Calculated properties

Formula, Symmetry, System, Theory, Remark, Result, experimental value
Sn3S5Se, Cm, "nanosheet, 1-layer slab", PBEsol+D3(BJ), doubtful, CBM depth below vacuum 5.08 eV, -
shandite-type Co3Sn2S2, -, -, WC, -, highest spin magnetic moment among all atomic sites 0.353 Bohr magnetons, "ordered moment 0.269 μB (rhombohedral shandite-type kagome, for Co, 2 K, neutron powder diffraction)"
EuGe2-type CaSi2, -, "(11-20)-oriented surface, film thickness 7.8 Å", DFT (PBE), -, surface energy 0.79 J/m^2, -
L12 AuCu3, Pm-3m, "(111) surface, 6.4 Å film", DFT (PBEsol), -, avg. NN distance rNN 2.575 Å; film thickness t from the outermost nuclear positions 4.362 Å; separation of the closest pair of atoms 2.550 Å, -
RbLaS2, R-3m, "La_Rb^{0} center, -2% biaxial strain in the (0001) plane, 28-atom supercell", PBE+D4, -, calculated largest spacing between adjacent energy levels near the Fermi level 2.070 eV; calculated gap between the highest occupied and lowest unoccupied levels 0.000 eV, "RbLaS2 (R-3m): band gap 3.84 eV (doped, band edge in photoluminescence excitation)"
LaLu5Sc2O12, Cm, -, MACE-MPA-0+D3(BJ) (machine-learned potential), -, E_f -3.80 eV atom⁻¹, -
CuAlTi2O6, R3, -, MACE-MPA-0 (machine-learned potential), -, bulk modulus B 189 GPa, -
ordered W0.5Mo0.5SSe, Cm, "nanosheet, 2-layer slab", r2SCAN+D3(BJ), -, avg. NN distance rNN 2.442 Å; thickness between the outermost atoms 9.793 Å; mean layer spacing 6.406 Å, -